Crystal & Symmetry & Case & Method & Remark & Result & lab value \\
\hline
wolframite-type ScNbO4 & - & - & evGW0 & - & calculated E_gap 5.88 eV & band gap = 4.8 eV (monoclinic wolframite-type, powder, UV-vis diffuse reflectance) \\
chalcopyrite MgGeAs2 & - & - & G0W0 from r²SCAN (with r²SCAN's spin-orbit coupling added) & - & calculated energy difference between the lowest direct and fundamental quasiparticle gaps (G₀W₀ including spin–orbit coupling) 0.00 eV & - \\
Fe2CrAl & F-43m & (210) slab & DFT (r2SCAN) & - & γ_surf 2.23 J/m2 & - \\
Sr4As2O & I4/mmm & - & r²SCAN+rVV10 & - & volume 27.1 Å³/atom & - \\
PbAl2S4 & Cccm & (011) surface & r²SCAN+rVV10 & - & γ_surf 0.33 J/m2 & - \\
LiZr2Sb3 & P-4m2 & - & r²SCAN+rVV10 & - & E_f -0.64 eV per atom & - \\
MgInF5 & C2/c & - & DFT (r2SCAN) & - & ρ 4.25 g/cc; ΔE vs. competing phases 21 meV per atom; E_coh 4.44 eV per atom & - \\
hexagonal YGaO3 & P63cm & - & DFT (r2SCAN) & - & calculated Kane parameter Ep for the transition across the lowest direct bandgap 0.00 eV & - \\
HgGa4As4S & R3m & - & r²SCAN+rVV10 & - & E_f -0.41 eV per atom & - \\
Ca2Pd2Sn & C2/c & - & DFT (r2SCAN) & - & calculated E_gap 0.00 eV & - \\
FeAlO3 & R-3 & (11-23) slab & r²SCAN+U & - & γ_surf 1.61 J/m2 & - \\
BaMgF4 & Cmc21 & - & hybrid DFT (HSE06) & - & calculated E_gap 9.31 eV & optical gap = 9.5 eV (absorption onset from transmission and excitation spectra) \\
InAs & Pnnm & - & r²SCAN+rVV10 & - & volume 28.1 Å³/atom & InAs (F-43m): volume = 27.79 Å³/atom (diffraction) \\
Zr5Ge4 & P41212 & (101) slab & DFT (r2SCAN) & - & γ_surf 1.66 J/m2 & - \\
PrCo3Ni2 & P6/mmm & - & DFT (r2SCAN) & - & ρ 8.42 g/cc; ΔE vs. competing phases 79 meV per atom; N(EF) 0.90 per eV per atom & - \\
BaV13O18 & P-1 & - & Meep, on r²SCAN+U with the gap of HSE06 & - & wire-grid polarizer extinction ratio at 193 nm 12.5 dB; wire-grid transmission for the passed polarisation at 193 nm 48 % & - \\
Ti2Nb3Mo4 & P-3m1 & - & DFT (r2SCAN) & - & shear elastic modulus 44 GPa; Young's modulus 124 GPa & - \\
Ca3Nb2O8 & R-3m & - & DFT (r2SCAN) & - & ρ 3.85 g/cc; ΔE vs. competing phases 119 meV per atom; E_coh 6.32 eV per atom & Ca3Nb2O8 (phase not stated): density = 4.23 g/cm³ \\
In2Te2S & Cc & - & DFT (r2SCAN) & - & shear elastic modulus 12 GPa; Young's modulus 29 GPa & - \\
CuHgAuSiS4 & I-4 & (105) slab & DFT (r2SCAN) & perhaps lowered by a distortion & γ_surf 0.29 J/m2 & - \\
Fe4CoGe & P4/mmm & (103) slab & DFT (PBEsol) & - & γ_surf 2.36 J/m2 & - \\
Sn2P2S6 & P21/c & - & strained cells' levels (r²SCAN, without spin-orbit coupling) & - & hole deformation potential 2.5 eV & - \\
Y7Ga2Te2 & Imm2 & - & r²SCAN+rVV10 & the magnetic order is undecided & maximum local moment m_max 0.21 μB; spontaneous magnetization 0.00 T; Fermi-level spin polarization magnitude 0.00 %; lowest energy among non-FM spin configurations, referenced to FM -3 meV per magnetic atom & - \\
Zn4OTe3 & P-43m & - & DFT (r2SCAN) & - & calculated E_gap 0.00 eV & - \\